{"compound": "Ge5Se2Te3", "space_group": "R-3m", "method": "PET-OMat-S (machine-learned potential)", "V/N [Å³ per atom]": 25.3}
{"compound": "NbWS₃Se", "space_group": "P3m1", "system": "uniaxially strained by +1% along [112̄0]", "method": "PBE+D3(BJ)", "V/N [Å³ per atom]": 18.7}
{"compound": "Cd₄Mn₂O₇", "space_group": "Cmce", "method": "PBE+U", "V/N [Å³ per atom]": 12.9}
{"compound": "ordered Hf₀.₅Zr₀.₅O₂", "space_group": "P2₁", "system": "-0.8% biaxial strain parallel to (100)", "method": "PET-OMAD-S (machine-learned potential)", "V/N [Å³ per atom]": 11.3}
{"compound": "CsRbGe2Cl6", "space_group": "Pm", "system": "+1.6% uniaxial strain along [100]", "method": "PBE", "V/N [Å³ per atom]": 36.2}
{"compound": "Ba₂SnTiO₆", "space_group": "P4/mmm", "system": "+1% biaxial strain parallel to (110)", "method": "rigid-ion Morse (force field)", "V/N [Å³ per atom]": 13.6}
{"compound": "Hg₃Zn₂SeTe₄", "space_group": "R3m", "system": "-0.5% biaxial strain parallel to (0001)", "method": "PET-OMAD-S+D3(BJ) (machine-learned potential)", "V/N [Å³ per atom]": 29.4}
{"compound": "PbCdTe2", "space_group": "R-3m", "method": "PET-MAD-S 1.6 (machine-learned potential)", "V/N [Å³ per atom]": 31.5}
{"compound": "praseodymium hexaboride (PrB₆)", "space_group": "Pm3̄m", "method": "r²SCAN", "remark": "not the ground state", "V/N [Å³ per atom]": 10.1, "observed": "volume 10.00 Å³/atom (diffraction)"}
{"compound": "Mg₂Cd₂CaZnS₆", "space_group": "Cm", "method": "r²SCAN", "V/N [Å³ per atom]": 24.3}
{"compound": "WNbSiGe", "space_group": "Pmm2", "method": "r²SCAN", "V/N [Å³ per atom]": 15.9}
{"compound": "hexagonal diamond (carbon)", "method": "LDA", "V/N [Å³ per atom]": 5.5, "observed": "volume 5.66 Å³/atom (diffraction)"}
{"compound": "Y₂Sc₅N₇", "space_group": "R3̄m", "system": "-0.75% biaxial strain parallel to (0001)", "method": "r²SCAN", "V/N [Å³ per atom]": 12.2}
{"compound": "Cd₃SeTe₂", "space_group": "Cm", "system": "Cm chemical order, 39% hetero-pairs", "method": "PBE+D3", "V/N [Å³ per atom]": 32.9}
{"compound": "CuAu-ordered copper indium selenide", "system": "-2% biaxial strain parallel to (001)", "method": "rSCAN", "V/N [Å³ per atom]": 24.2, "observed": "unstrained CuInSe2 (I-42d): volume 24.26 Å³/atom (diffraction)"}
{"compound": "TaSbSe₅", "space_group": "I4mm", "method": "MACE-MPA-0 (machine-learned potential)", "V/N [Å³ per atom]": 47.3}
{"compound": "copper manganese antimonide (MnCuSb)", "space_group": "F4̄3m", "method": "CHGNet 0.3.0 (machine-learned potential)", "remark": "not the ground state", "V/N [Å³ per atom]": 18.6}
{"compound": "SrBaZr₂O₆", "space_group": "P4/mmm", "method": "PBE", "V/N [Å³ per atom]": 14.9}
{"compound": "vacancy-ordered double perovskite Cs2PdBr6", "space_group": "Fm-3m", "method": "PET-OMAD-S (machine-learned potential)", "V/N [Å³ per atom]": 32.8}
{"compound": "KSrFe₄As₄", "space_group": "C2/m", "system": "uniaxially strained by +1% along [001]", "method": "SevenNet-0 (machine-learned potential)", "V/N [Å³ per atom]": 19.2}
{"compound": "Ba₂Cu₂PSb", "space_group": "P6̄m2", "method": "PET-OMat-S (machine-learned potential)", "V/N [Å³ per atom]": 26.7}
{"compound": "Fe₂Co₇Ni", "space_group": "P3m1", "system": "+4.5% biaxial strain parallel to (0001)", "method": "PBE", "V/N [Å³ per atom]": 11.7}
{"compound": "fcc elemental lithium", "method": "PET-OMat-S (machine-learned potential)", "V/N [Å³ per atom]": 20.1, "observed": "volume 21.35 Å³/atom (diffraction)"}
{"compound": "HfTaSi2", "space_group": "Pmm2", "system": "at 2.5 GPa", "method": "PBE", "V/N [Å³ per atom]": 16.4}
{"compound": "W2Si", "space_group": "Ibam", "method": "PBE", "V/N [Å³ per atom]": 14.7}
{"compound": "ScGeSbTe₄", "space_group": "Cmme", "system": "+1.6% biaxial strain parallel to (001)", "method": "r²SCAN", "V/N [Å³ per atom]": 31.1}
{"compound": "Hg4SeTe3", "space_group": "P3m1", "method": "SCAN", "V/N [Å³ per atom]": 33.0}
{"compound": "EuTiO₂S", "space_group": "P4/mmm", "method": "MACE-MPA-0 (machine-learned potential)", "V/N [Å³ per atom]": 15.1}
{"compound": "Ti₂PtNiSi₂", "space_group": "Pmn2₁", "system": "-1.5% biaxial strain parallel to (010)", "method": "PBEsol", "V/N [Å³ per atom]": 13.5}
{"compound": "Ca₃Cu₂FeO₆", "space_group": "P4/mmm", "system": "+1.5% biaxial strain parallel to (001)", "method": "PET-OMat-S (machine-learned potential)", "V/N [Å³ per atom]": 12.5}
{"compound": "B-diniobium pentoxide", "space_group": "C2/c", "system": "uniaxially strained by -1.6% along [010]", "method": "PET-OMat-S+D3(BJ) (machine-learned potential)", "V/N [Å³ per atom]": 12.3, "observed": "unstrained Nb2O5 (C2/c): volume 11.91 Å³/atom (diffraction)"}
{"compound": "trigonal Se", "space_group": "P3121", "method": "PET-OMat-S (machine-learned potential)", "V/N [Å³ per atom]": 29.8, "observed": "volume 26.10 Å³/atom (diffraction)"}